Computed values

* α-PbO2-type GeO2(001) slab, 4.8 Å thick layer: HSE06@PBE E_vac − E_CBM 4.33 eV
* monoclinic Zr2Hf4C3N3 (Cm, no. 8), neutral Hf vacancy (V(Hf)) (next to 3 C and 3 N), 24-atom supercell: DFT (LDA) DOS within ~0.4 eV of E_F 0.164 states/eV per atom
* tetragonal ordered Ga0.2Al0.8P (I-4, no. 82), neutral Al vacancy (V(Al)), 30-atom supercell: DFT (PBE) net spin magnetisation per cell 2.998 μ_B, largest atomic spin magnetic moment 0.255 μ_B
* cubic perovskite BaLiH3: DFT (LDA) directional harmonic mean hole mass ⟨1/m_h*⟩⁻¹ 0.305 m_e
* CdScInO4 (R3m), neutral In vacancy, 28-atom cell: DFT (PBE) theoretical largest energy gap near the Fermi level 1.393 eV, theoretical occupied-unoccupied gap 0.000 eV
* orthorhombic NbTaHfC3(010) slab (Imm2, no. 44), 11.2 Å thick layer: PET-OMAD-S (machine-learned potential) surface energy σ 1.68 J m⁻²
* tetragonal Ru3Nb (P4/mmm, no. 123), Co-on-Ru substitution (Co(Ru)) (site 2 of 2), -1.6% (001) epitaxial strain, dopant fraction 1/24: DFT (r2SCAN) energy of substitution 0.21 eV
* orthorhombic Hf2GeN2O3 (Cmc21, no. 36): hybrid DFT (HSE06) theoretical bandgap 3.32 eV
* orthorhombic PtTiSi2(010) slab (Pmn21, no. 31), 16.4 Å thick layer: DFT (PBEsol) vacuum work function 4.15 eV
* Ge3Si2C (Imm2), (100) surface, 7.3 Å film: DFT (r2SCAN) surface energy σ 1.24 J m⁻²
* Bi2Te3-type In2Te3: DFT (PBEsol) mean atomic volume 30.3 Å³ per atom; vs experiment: In2Te3 (F-43m): volume 35.18 Å³/atom (diffraction)
* trigonal ordered W0.5Mo0.5N (P3m1, no. 156): DFT (PBE) DOS within ~0.4 eV of E_F 0.365 states/eV per atom